When Li2RhO2F [P-3m1] is calculated with DFT-PBEsol, the Voigt–Reuss–Hill shear modulus is 46.85 GPa, the Hill-averaged Young's modulus is 122.3 GPa, the single-crystal elastic constant C11 is 203.3 GPa, the single-crystal elastic constant C12 is 90.60 GPa and the single-crystal elastic constant C13 is 57.27 GPa.

When InAl3Sb2P2 [P3m1] is calculated with AM05, the mean atomic volume is 25.9 Å³/atom.

We ran hybrid DFT (HSE06) on intermetallic MgTiPtPd [F-43m] and found that its theoretical band-gap energy is 0.00 eV.

When intermetallic Sr5Mg [P4/mmm] (on the lattice of Ca5Mg) is calculated with DFT (r2SCAN), the mean nearest-neighbour (NN) spacing is 3.667 Å and the average distance from the Sr site to its first coordination shell is 3.858 Å.

When Ga3Al2P4Bi [R3m] is calculated with SOGGA, the theoretical band-gap energy is 0.00 eV.

When CuSi2P3 [Imm2] is calculated with DFT (LDA) (remark: doubtful: it includes the strain energy of another functional's geometry), the heat of formation is -0.24 eV per atom.

When FeNi5 [P-6m2] is calculated with hybrid DFT (HSE06), the heat of formation is -0.05 eV per atom.

When CaRh2C2 [Fddd] is calculated with DFT-PBEsol, the lowest optical-branch frequency at the BZ center (negative for an imaginary mode) is 106.4 1/cm, the λ_e-ph is 0.961 and the 300 K electron mean free path is 2.025 nm.

In the lab, VB2 (P6/mmm) shows a volume of 7.93 Å³/atom (295 K, diffraction). We ran DFT (LDA) on hexagonal vanadium diboride and found that its mean atomic volume is 7.5 Å³/atom.

We ran DFT (r2SCAN) on ScAuF6 (scandium gold fluoride) [R-3] and found that its mean atomic volume is 14.3 Å³/atom.

When Mn2PdGe (manganese palladium germanide) [P4/mmm] is calculated with hybrid DFT (HSE06), the heat of formation is -0.40 eV per atom.

We ran DFT (r2SCAN) on Pb6Bi3IBr2 [C2/m] and found that its average distance from the Pb site to its 6 nearest neighbors is 3.304 Å.

We ran PBEsol+SOC on Ba2RuZnO6 (barium ruthenium zinc oxide) [Fm-3m] (+1% uniaxial strain along [111]) (remark: not the ground state) and found that its density of states within about 0.2 eV of the Fermi energy is 0.524 states/eV per atom, its maximum site-projected spin moment is 1.182 Bohr magnetons and its magnitude of the largest atomic orbital magnetic moment is 0.060 Bohr magnetons.

We ran OFR2 on Sc3VO6 [R3] and found that its theoretical band-gap energy is 0.00 eV.

When Lu3CuO6 [P-1] is calculated with N12, the lowest optical-branch frequency at the BZ center (negative for an imaginary mode) is 87.02 1/cm.

When intermetallic Rb2LiBi [Cmcm] (-2% biaxial strain in the (001) plane) is calculated with r²SCAN+SOC, the strain energy E_s is 2.556 meV per atom and the mean in-plane stress σ_∥ (positive = tensile) is -0.507 GPa.

When LuWN3 (lutetium tungsten nitride) [P21/m] is calculated with DFT (r2SCAN), the incompressibility is 88 GPa.

We ran DFT (r2SCAN) on BePbZn2S4 (beryllium lead zinc sulfide) [I-42m] and found that its lowest optical-branch frequency at the BZ center (negative for an imaginary mode) is 65.62 1/cm.

When intermetallic TiAgCuSn [F-43m] (on the lattice of TiRhCuSn) is calculated with DFT (r2SCAN), the electron spin polarization in an energy window around E_F is 26.25 %.

When RbKSb2S4 [C2] (+1.6% biaxial strain in the (001) plane) is calculated with PET-OMat-S+D3(BJ) (machine-learned potential), the lowest optical-branch frequency at the BZ center (negative for an imaginary mode) is 43.43 1/cm.

As measured, Cu3As (domeykite (α), cubic, I-43d) has a density of 7.7 g/cm³. We ran hybrid DFT (HSE06) on copper(I) arsenide (Cu3As) [Pm-3m] and found that its crystal density is 4.550 g cm⁻³, its mean nearest-neighbour (NN) spacing is 2.297 Å, its a-axis lattice constant is 4.593 Å and its average distance from the As site to its 6 nearest neighbors is 2.297 Å.

We ran PET-MAD-S 1.6 (machine-learned potential) on CsAuZnTe2 [Cmme] and found that its Voigt–Reuss–Hill shear modulus is 7.70 GPa, its Hill-averaged Young's modulus is 20.32 GPa, its highest phonon frequency at q = 0 for the cell used in the calculation is 185.4 1/cm, its Poisson's ratio (Voigt–Reuss–Hill average) is 0.319, its speed of sound (longitudinal, polycrystalline) is 2.163 km/s and its v_t (polycrystal) is 1.114 km/s.

When strontium dioxide (SrO2) [Cmcm] (-2% uniaxial strain along [100]) is calculated with GAM, the theoretical smallest direct gap is 2.757 eV.

When intermetallic Y2PtIn [P4/mmm] is calculated with DFT (r2SCAN), the heat of formation is -0.96 eV per atom.